Computed values

compound, space group, case, theory, remark, result, experiment
orthorhombic perovskite MgGeO3, -, "(001) biaxial strain, ε = +0.5%", GGA-PBEsol, -, longest Mg–neighbour distance in the first coordination sphere 2.109 Å; out-of-plane strain normal to (001) -0.334 %, -
SnSi4Ge5, "I-4m2, No. 119", "(001) plane strained biaxially by +3%, remaining dimensions unchanged", GFN1-xTB (tight binding), doubtful: the gap is so narrow that the bands may be inverted, mh* (harmonic average over directions) 0.113 mₑ, -
BaSrSbCl, "P4/mmm, No. 123", -, r²SCAN, doubtful: so small a gap may close between the k-points, theoretical band gap Eg 0.08 eV, -
RuCu, "P3m1, No. 156", -, revPBE, -, D(E) averaged from about 0.2 eV below to about 0.2 eV above EF 1.071 states/eV per atom, -
InGaPAs, "P-4m2, No. 115", "(001) biaxial strain, ε = +1.5%", PBE0@PBE, -, theoretical band gap Eg 1.74 eV, -
WAl, "Cmmm, No. 65", -, GGA-PBEsol, -, density 11.59 g/cm^3; average nearest-neighbor distance 2.685 Å; a 3.226 Å; b-axis lattice constant 4.362 Å; length of lattice vector c 4.294 Å; average distance from the Al site to its 14 nearest neighbors 2.878 Å, -
Ga6Se7, "P21/m, No. 11", -, GGA-PBEsol, -, cell volume per atom 21.1 Å3/atom, -
AlBN2, "Amm2, No. 38", at a pressure of 2 GPa, r2SCAN+rVV10, -, theoretical band gap Eg 3.11 eV, -
AgCuCr2O4, "C2/m, No. 12", -, SevenNet-l3i5+D3(BJ) (machine-learned potential), without LO-TO splitting, highest-frequency Γ mode without LO–TO splitting 617 cm^-1, -
GaP, "R-3m, No. 166", "(11-20) biaxial strain, ε = +1%", r2SCAN+D4, -, static k value 12.3, "unstrained GaP (zincblende, F-43m): static permittivity = 11.1 (300 K)"
HfZrC2, "P4/mmm, No. 123", +0.5% [001] uniaxial strain, GGA-PBE, -, "D(E) averaged from about 0.2 eV below to about 0.2 eV above EF 0.140 states/eV per atom; E_strain 0.417 meV per atom; σ (uniaxial, tension positive) 2.158 GPa", -
Cs2PbF6, "Fm-3m, No. 225", -, PBE+D3(BJ), -, theoretical minimum direct band gap 3.990 eV, -
W2CoSi, F-43m, -, PET-OMat-S (machine-learned potential), -, cell volume per atom 14.0 Å3/atom, -
WMoS4, "P-6m2, No. 187", at a pressure of 0.5 GPa, GW (G0W0@LDA), -, theoretical band gap Eg 1.17 eV, "WMoS4 (alloy, P63/mmc) at ambient pressure: band gap = 1.4 eV (photoluminescence at ambient conditions)"
CsRbPbCl6, "F-43m, No. 216", -, LDA, -, cell volume per atom 27.6 Å3/atom, -
InNaO, P4/mmm, -, SevenNet-l3i5 (machine-learned potential), -, bulk modulus 37 GPa, -
KYF4, "R-3m, No. 166", -, PET-MAD-S 1.6 (machine-learned potential), -, heat of formation -4.03 eV/atom, -
SrRuO3, "I4/mcm, No. 140", "(001) biaxial strain, ε = -1%", GGA-PBEsol, -, out-of-plane strain normal to (001) 0.851 %, -
Rb4GaNbF12, "P-3m1, No. 164", -, PET-MAD-S 1.6 (machine-learned potential), -, heat of formation -3.22 eV/atom, -
InAlAs2, "F-43m, No. 216", keeping the InAlP2 lattice, GGA-PBEsol, -, average nearest-neighbor distance 2.422 Å; average distance from the As site to its 4 nearest neighbors 2.457 Å, -
GaAl2As2P, "Cm, No. 8", -, GGA-PBE, -, mh* (harmonic average over directions) 0.218 mₑ, -
GeSn5C2, R3m, -, GGA-PBEsol, -, cell volume per atom 21.7 Å3/atom, -
spinel CdGa2O4, Fd-3m, -, GGA-PBE, doubtful, mh* (harmonic average over directions) 1.393 mₑ, -
ZrTiMoN3, "P3m1, No. 156", -, PET-OMat-S (machine-learned potential), without LO-TO splitting, highest-frequency Γ mode without LO–TO splitting 549 cm^-1, -